With PET-MAD-S 1.6 (machine-learned potential), we obtain for BaHfAsBi in R3m (remark: without LO-TO splitting) an ω_max(Γ) of 164 cm-1. When SrS (Fm-3m) is measured, the volume is 27.27 Å³/atom (diffraction). With DFT (r2SCAN), we obtain for rock-salt SrS in Fm-3m an average volume per atom of 27.6 Å³/atom. With PBE+D3(BJ), we obtain for WMoC2O2 in Cm a N(E) within ~0.2 eV of EF of 0.295 states/eV per atom. With DFT (r2SCAN), we obtain for ordered Mg0.8Cd0.2O in R-3m (remark: doubtful: it includes the strain energy of another functional's geometry) a formation energy per atom of -2.58 eV atom⁻¹.